crystal	symmetry	system	experimental value	theory	remark	result
tetragonal In₃SbP₂	#119	-	-	WC	-	calculated electronic band gap 0.00 eV
tetragonal Ca₂WTeO₈	#82	-3% biaxial strain parallel to (100)	-	MACE-MPA-0 (machine-learned potential)	-	total energy per atom referenced to zero strain 1.181 meV/atom; avg. in-plane stress (+ = tension) 1.291 GPa
3R-MoSSe	R3m	+3% uniaxial strain along [11-20], other dimensions held	MoSSe (P3m1): optical gap = 1.78 eV (film, 1 layer, 0 K, photoluminescence of the neutral exciton)	PBE+D3(BJ)	-	calculated electronic band gap 0.68 eV
cubic Ba₂GaTaO₆	#225	-	-	PBEsol	-	average volume per atom 13.0 Å³/atom
orthorhombic Co₃NiSi₈	#65	at p = 16 GPa	-	PBE	-	unit-cell parameter a 7.412 angstrom; unit-cell parameter b 10.46 angstrom; unit-cell edge length c 3.694 angstrom; D_calc 5.334 g/cm³; avg. NN distance rNN 2.256 angstrom; shortest Ni–X distance (X in the first shell) 2.280 angstrom
monoclinic Pb₃GeO₄	#8	-	-	rev-vdW-DF2	-	ΔEf -1.21 eV/atom
Al3B3N4Sb2	P3m1	-	-	rev-vdW-DF2	-	ΔEf 0.00 eV/atom
K2TaNbS6	Pmm2	-	-	PBE	-	DOS near EF (about ±0.2 eV) 0.128 states/eV per atom
In5GaN6	Pmm2	-	-	r2SCAN	-	modulus of rigidity (Hill average) 61.02 GPa; E_VRH 160.6 GPa; Hill-averaged Poisson ratio 0.316; theoretical Vickers hardness (Hv, empirical model) 9.214 GPa; longitudinal sound speed in the polycrystalline material 5.781 km/s; transverse acoustic velocity vT in polycrystalline form 2.998 km/s
monoclinic ordered In₀.₂₅Al₀.₇₅As₀.₂₅Sb₀.₇₅	#8	-	-	PET-OMat-S (machine-learned potential)	-	K0 49 GPa
Al4AsSb3	P-43m	-	-	PBE+D3(BJ)	-	directionally averaged hole effective mass (harmonic mean) 0.183 m_e; modulus of rigidity (Hill average) 30.72 GPa; E_VRH 78.35 GPa; C11 86.30 GPa; C12 44.04 GPa
orthorhombic Pb₃HfTi₂O₉	#35	-	-	SevenNet-0 (machine-learned potential)	-	modulus of rigidity (Hill average) 38.97 GPa; E_VRH 99.33 GPa; Hill-averaged Poisson ratio 0.274; longitudinal sound speed in the polycrystalline material 3.875 km/s; transverse acoustic velocity vT in polycrystalline form 2.161 km/s; Debye characteristic temperature from elastic data 298.7 K
trigonal InGaAlP₃	#156	-	-	PBE	-	frequency of the lowest Γ-point optical mode (negative values denote imaginary frequencies) 59.19 cm-1
tetragonal FeNi₂	#139	+1.6% biaxial strain parallel to (001)	-	PBEsol	-	εzz (z normal to the (001) plane) -1.758 %
Mg6Zn2AlN	P4/mmm	-	-	PET-OMat-S (machine-learned potential)	without LO-TO splitting	top zone-centre optical mode 668 cm-1
Pd2BiSb	P-6m2	-	-	r2SCAN	-	calculated electronic band gap 0.00 eV
orthorhombic ordered Hf₀.₅Ti₀.₅Si₂	#38	-	-	PBE	-	unit-cell parameter a 3.617 angstrom; unit-cell parameter b 3.612 angstrom; unit-cell edge length c 14.13 angstrom; D_calc 6.093 g/cm³; avg. NN distance rNN 2.537 angstrom
hexagonal Zr₉MoCr₃Ni	#194	-	-	PBE	-	ΔEf -0.05 eV/atom
Sr2HfPbO6	Fm-3m	at 4.5 GPa	-	r2SCAN	-	average volume per atom 14.1 Å³/atom
LuVB2O6	R-3	-	-	PBE+U	-	average volume per atom 10.3 Å³/atom
rhombohedral GaVSn₂	#160	in the GaVGe₂ lattice	-	LDA	-	DOS near EF (about ±0.2 eV) 0.699 states/eV per atom; ⟨vF⟩ 4.404 10⁵ m/s
Li2MnNb2O7	I4/mmm	-	-	r2SCAN	-	calculated gap between occupied and unoccupied bands at the sampled k-points (may overestimate the band gap, reported as 0 below 0.1 eV) 1.86 eV
tetragonal NbTiCSi	#123	-	-	PET-MAD-S 1.6 (machine-learned potential)	-	average volume per atom 13.6 Å³/atom
thenardite (Na2SO4)	Fddd	+3% biaxial strain in the (001) plane	-	PBEsol	-	largest O–ligand distance in the first coordination shell 1.497 angstrom; εzz (z normal to the (001) plane) -1.236 %
YAl7N8	P4/mmm	-	-	PET-OMat-S (machine-learned potential)	-	frequency of the lowest Γ-point optical mode (negative values denote imaginary frequencies) -246.8 cm-1
orthorhombic Zr₃GeO₈	#71	+2% strain applied along the [010] axis	-	PBE	-	unit-cell parameter a 6.351 angstrom; unit-cell parameter b 6.924 angstrom; unit-cell edge length c 6.797 angstrom; D_calc 5.270 g/cm³; avg. NN distance rNN 2.011 angstrom; shortest Zr–X distance (X in the first shell) 2.065 angstrom
CdVO3	Cmcm	-	CdVO3 (Pnma): volume = 13.39 Å³/atom (diffraction)	r2SCAN	-	average volume per atom 16.3 Å³/atom
Mg2Cd2SeTe3	Amm2	-1% uniaxial strain along [001]	-	PBE	-	total energy per atom referenced to zero strain 0.238 meV/atom; uniaxial stress (tension positive) -0.228 GPa
NbW3Se8	P-6m2	-	-	PBE+D3(BJ)	-	average volume per atom 20.1 Å³/atom
orthorhombic Sn₃MoSe₈	#25	-	-	rev-vdW-DF2	-	average volume per atom 24.3 Å³/atom
cubic Ba₂SmPaO₆	#225	-	-	MACE-MPA-0 (machine-learned potential)	without LO-TO splitting	top zone-centre optical mode 738 cm-1
simple cubic arsenic	-	-	-	LDA	doubtful: it includes the strain energy of another functional's geometry	relative total energy (Cmce phase taken as zero) 18.56 meV/atom